Simulation summary

According to rev-vdW-DF2, As₂Ba₄BrH (space group R3̄m, rhombohedral) has a volume per atom of 35 Å³ per atom. According to DFT (PBEsol), Au₂LaPd₃ (space group P6/mmm, hexagonal) (in the unit cell of SrPd₃Au₂) has a density of states within about 0.2 eV of the Fermi energy of 0.414 states/eV per atom, a free-carrier plasma energy averaged over all directions of 4.149 eV, a Drude ħω_p (ab-plane component) of 3.286 eV, an ω_p ∥ c of 5.481 eV, a direction-averaged ρλ of 16.45 10⁻¹⁶ Ω m² and a ρλ perpendicular to the c-axis of 21.78 10⁻¹⁶ Ω m². At the rMS-RPBEl level, CaGeIn4O8 (space group R3m) shows a formation enthalpy of -1.5 eV atom⁻¹. At the OFR2 level, AlB2P3 (space group P3m1) shows a volume per atom of 14 Å³ per atom. According to r2SCAN+D3(BJ)+SOC, CsAgCl2 (space group P4/nmm) has a calculated bandgap of 2.9 eV. Experiment gives CsAgCl2 (Cmcm) an optical gap of 4.38 eV (powder, indirect, microcrystals grown with NaCl additive (Na/Ag = 0.5), Tauc plot). At the SOGGA level, Al₂Cu₂S₃Se (space group C2, monoclinic) (-1% uniaxial deformation along [010]) shows a calculated minimum direct band gap of 1.537 eV. At the r2SCAN+D3(BJ) level, 1T-Se₂Sn (space group P3̄m1, trigonal) shows a volume per atom of 26 Å³ per atom. Measurements on it find a volume of 25.74 Å³/atom (diffraction). According to HISS, Zr2AgSi (space group P4/mmm) (remark: without LO-TO splitting) has a top zone-centre optical mode of 358 cm^-1. At the DFT (r2SCAN) level, Ta2W5 (space group I4/mmm) (remark: without LO-TO splitting) shows a top zone-centre optical mode of 216 cm^-1. At the DFT (PBEsol) level, Al₃NiRu₂ (space group Cmmm, orthorhombic) shows a lowest ω_opt(Γ) (< 0 if imaginary) of 145.7 cm^-1. At the PET-OMat-S+D3(BJ) (machine-learned potential) level, Al₂As₄Ga₃P (space group R3m, rhombohedral) (-0.8% uniaxial deformation along [112̄0]) shows a strain energy of 0.510 meV atom⁻¹ and a uniaxial stress (tension positive) of -0.902 GPa. At the HSEsol level, AgAu₂Mg₂Ti₂Zn (space group P4̄m2, tetragonal) shows a calculated bandgap of 0.0 eV. According to DFT (PBEsol), In4P3As (space group Amm2) has a formation enthalpy of -0.2 eV atom⁻¹. According to DFT (r2SCAN), Ba2TlTaO6 (space group Fm-3m) has a lowest ω_opt(Γ) (< 0 if imaginary) of -86.38 cm^-1, a ⟨ε_∞⟩ of 4.831, a static refractive index n(0) averaged over directions of 2.198 and a birefringence n_∥ − n_⊥ relative to the optic axis of 0.000. At the hybrid DFT (HSE06) level, AsCo₅ (space group Cmmm, orthorhombic) (remark: doubtful: the cell isn't fully relaxed) shows a net magnetization of 1.7 μB/atom. According to DFT (r2SCAN), Mg2CdZnO4 (space group Cm) (+1% biaxial strain in the (001) plane) has a strain energy of 1.243 meV atom⁻¹ and a mean in-plane normal stress in the tension-positive convention of 1.540 GPa. According to PET-OMAD-S+D3(BJ) (machine-learned potential), BiSSbTe₂ (space group Cm, monoclinic) (+2% [010] uniaxial strain, lateral dimensions fixed) (remark: without LO-TO splitting) has a top zone-centre optical mode of 216 cm^-1. According to DFT (PBEsol), CuV₃ (space group Cmmm, orthorhombic) (in the unit cell of V₃Pd) has an e-ph coupling constant of 0.970 and an electronic mean free path at T = 300 K of 2.357 nm. According to TPSSh, Br₂HK (space group R3̄m, rhombohedral) has a volume per atom of 39 Å³ per atom. At the DFT (r2SCAN) level, GePtS₂Se₂ (space group Imm2, orthorhombic) (in the unit cell of SnPtS₂Se₂) shows a ⟨d_NN⟩ of 2.465 Å and an avg. NN distance at the Ge site (6 neighbors) of 2.551 Å. At the MACE-MPA-0 (machine-learned potential) level, Al₃Au₂CuY₃ (space group P6̄2m, hexagonal) shows a volume per atom of 21 Å³ per atom. At the DFT (PBEsol) level, ZrGeTe (space group P4/nmm) (remark: without LO-TO splitting) shows a top zone-centre optical mode of 238 cm^-1. According to DFT (PBEsol), Ca₅O₆Sr (space group C2/m, monoclinic) (remark: without LO-TO splitting) has a top zone-centre optical mode of 468 cm^-1. At the DFT-LDA level, GaIrO₄ (space group I4₁md, tetragonal) shows a formation enthalpy of -1.6 eV atom⁻¹.